Computed values

r²SCAN+U run on 2H-copper aluminum oxide [P6₃/mmc], temperature: 300 finished: lattice thermal conductivity along c at 300 K by the Boltzmann equation in r2SCAN+U = 77.77 W/(m K); vs observed: CuAlO2 (delafossite, R-3m): thermal conductivity = 3.5 W/(m K) (298 K)
r²SCAN run on Ti6SiN4 [Cmcm] finished: density = 5.05 g/cm³, energy above competing phases = 35 meV/atom, cohesive energy = 6.33 eV/atom, states at Fermi level = 0.54 per eV per atom
r²SCAN+rVV10 run on Ca₃PbTe₄ [Pmmm] finished: net moment = 0.00 μB/atom
r²SCAN run on B₆MgV₂ [P6/mmm] finished: density = 4.23 g/cm³, energy above competing phases = 25 meV/atom, cohesive energy = 5.93 eV/atom, states at Fermi level = 0.36 per eV per atom
r²SCAN run on SiC2 [R-3m] finished: net moment = 0.00 μB/atom
r²SCAN run on NiV2Se6 [C2/m], (20-1) surface, no spin finished: work function = 5.30 eV
r²SCAN+U run on BCu₃K₄O₅ [Pmmn] finished: volume = 18.1 Å³/atom
r²SCAN+rVV10 run on Cs₄S₃Te₃ [P2₁] finished: density = 4.39 g/cm³, energy above competing phases = 17 meV/atom, cohesive energy = 2.98 eV/atom
Boltzmann equation in PET-MAD, on a structure that the potential relaxed and DFT didn't run on copper tantalum telluride [P-43m], temperature: 300 finished: share of the lattice thermal conductivity that is tunnelling between modes at 300 K by the Boltzmann equation in a learned potential = 1.02 %, share of the heat-carrying phonons' scattering that is by four-phonon collisions at 300 K by the Boltzmann equation in a learned potential = 17.1 %, free path beyond which half of the heat is carried at 300 K by the Boltzmann equation in a learned potential = 112.2 nm, lattice thermal conductivity along a at 300 K by the Boltzmann equation in a learned potential = 5.80 W/(m K), lattice thermal conductivity along b at 300 K by the Boltzmann equation in a learned potential = 5.80 W/(m K), lattice thermal conductivity along c at 300 K by the Boltzmann equation in a learned potential = 5.80 W/(m K)
r²SCAN run on BiLaS [P4/nmm], (203) surface finished: surface energy = 0.50 J/m2
r²SCAN run on Bi₂CaO₄ [P-1] finished: shear modulus = 15 GPa, Young's modulus = 38 GPa
r²SCAN run on MgPb₃S₄ [P4/mmm] finished: density = 6.46 g/cm³, energy above competing phases = 81 meV/atom, cohesive energy = 3.59 eV/atom
rev-vdW-DF2 run on Se₂SnY₂ [P4/nmm] finished: net moment = 0.00 μB/atom
r²SCAN run on PbPt₂Zr₅ [Cmcm] finished: energy of formation = -0.66 eV/atom
r²SCAN+DMFT at 600 K, paramagnetic, with an assumed rate for phonons run on LiCuRu4O8 [F-43m], double counting: following, bands: r2scan, kelvin: 600 finished: resistivity at 600 K by DMFT = 488 μΩ cm
r²SCAN run on O₄SZn₅ [P6₃/mmc], (0001) surface finished: work function = 5.31 eV
r²SCAN+rVV10 run on cadmium diarsenide [I4₁22], (110) surface finished: surface energy = 0.74 J/m2
DD-r²SCANH with spin-orbit coupling run on BeCs₂GeTe₄ [Fddd] finished: excess of the least direct gap over the band gap by DD-r2SCANH = 0.15 eV
TASK run on BaNaP [P-62m] finished: calculated excess of the least direct gap over the band gap in TASK = 0.00 eV
r²SCAN+U run on Fe₂GaLiO₈Rh₂ [P4₃2₁2] finished: energy of formation = -1.60 eV/atom
HSE06 run on cadmium polonide [F-43m] finished: calculated least direct gap = 0.14 eV
r²SCAN+rVV10 run on KBa2Ag3Te6 [Immm] finished: volume = 30.6 Å³/atom
r²SCAN run on GeIr₂Sn [Pmmn] finished: net moment = 0.00 μB/atom
Boltzmann equation in r²SCAN+U, with Al's mass set to 52 run on AlB₂CrO₆ [R-3], temperature: 300, mass of: Al, mass: 52.0 finished: mean width of the phonons, as a share of their frequency, at 300 K by the Boltzmann equation in r2SCAN+U, with one element's mass changed = 0.64 %, share of the lattice thermal conductivity that is tunnelling between modes at 300 K by the Boltzmann equation in r2SCAN+U, with one element's mass changed = 0.85 %, share of the heat-carrying phonons' scattering that is by four-phonon collisions at 300 K by the Boltzmann equation in r2SCAN+U, with one element's mass changed = 2.2 %, free path beyond which half of the heat is carried at 300 K by the Boltzmann equation in r2SCAN+U, with one element's mass changed = 63.7 nm
r²SCAN+U run on ilmenite-type lithium tantalate [R-3] finished: energy of formation = -2.98 eV/atom; vs observed: LiTaO3 (rhombohedral, R3c): formation enthalpy = -1416 kJ/mol (powder, 298 K, oxide melt solution calorimetry with thermochemical cycle)
r²SCAN+D4 run on NiAs-type titanium monoselenide finished: shear modulus = 72 GPa, Young's modulus = 168 GPa
r²SCAN run on NaO₉Sr₂Ta₃ [P-3c1], (01-12) surface finished: surface energy = 1.29 J/m2
HSE06 run on Al₅CuO₈ [F-43m] finished: calculated band gap = 2.76 eV
DD-r²SCANH run on Al₂O₅Si [Imm2] finished: calculated band gap = 9.35 eV; vs observed: Al2O5Si (Pnma): band gap = 9.1 eV (single crystal, XPS valence edge plus core-level electron energy loss onset)
r²SCAN+U run on lithium nickel oxide [I-4m2] finished: shear modulus = 90 GPa, Young's modulus = 223 GPa
r²SCAN+rVV10 run on K4GeTe4 [P-43n] finished: bulk modulus = 17 GPa
rev-vdW-DF2 run on AsS2 [P-3m1] finished: volume = 20.2 Å³/atom